DFT results

Ba2FeNbO6 (space group P4/mmm) by PBE -> DOS within ~0.4 eV of E$_{F}$ 0.204 states/eV per atom, degree of spin polarisation around E$_{F}$ -42.03 %, maximum spin magnetic moment on a single atom 3.537 μ_B
InScN$_{2}$ (space group P4/mmm), (110) slab, 9.2 Å slab by MACE-MPA-0 (machine-learned potential) -> surface energy γ 1.0 J m⁻²
TiHfSe$_{4}$, lanthanum at the hafnium position (La$_{\mathrm{Hf}}$) in a sheet, 1 out of 6 by r2SCAN (remark: doubtful) -> vacuum work function 6.0 eV
AuAgTe (space group Cmcm), (100) slab, 6.6 Å slab by PBEsol -> calculated VBM–CBM gap 0.8 eV
Ni$_{2}$PtPdCo$_{2}$Fe$_{2}$ (space group R3m) by PBE -> atomic volume 13 Å^3/atom
SnSiO$_{4}$ (space group I4$_{1}$/amd), neutral antisite silicon on the tin sublattice (Si$_{\mathrm{Sn}}$), pure-element reservoirs, 36-atom supercell by PBE -> defect formation energy 0.0 eV
ZnHgSe$_{2}$ (space group P6$_{3}$mc) by PBEsol -> calculated VBM–CBM gap 0.0 eV
SnSi$_{2}$Ge$_{3}$ (space group P3m1) by PBE -> atomic volume 25 Å^3/atom
AlBN2 (space group P3m1) by HSE06 -> calculated VBM–CBM gap 5.5 eV
SiGe$_{3}$N$_{4}$O$_{2}$ (space group P1) by HSE03 -> calculated VBM–CBM gap 4.4 eV
α-Si$_{3}$N$_{4}$, oxygen at the nitrogen position (O$_{\mathrm{N}}$) (site 4 of 4), 1 out of 16 by PBEsol -> calculated width of the largest electronic gap close to E$_{F}$ 4.257 eV, calculated energy separation between the highest filled and lowest empty states 0.000 eV [lab value: undoped Si3N4 (P31c): optical gap 5.6 eV (powder, diffuse reflectance edge)]
ZrSiC2 (space group R3m), N substituting for C (next to 1 Si), under +3.6% of biaxial strain in the (0001) plane (on the ordered crystal's own axes), 1 in 14 by PBEsol -> lattice parameter a 3.402 Å, c-axis lattice parameter 16.46 Å, mean nearest-neighbor distance d$_{NN}$ of the dopant site 1.858 Å, change in cell volume per atom -0.427 %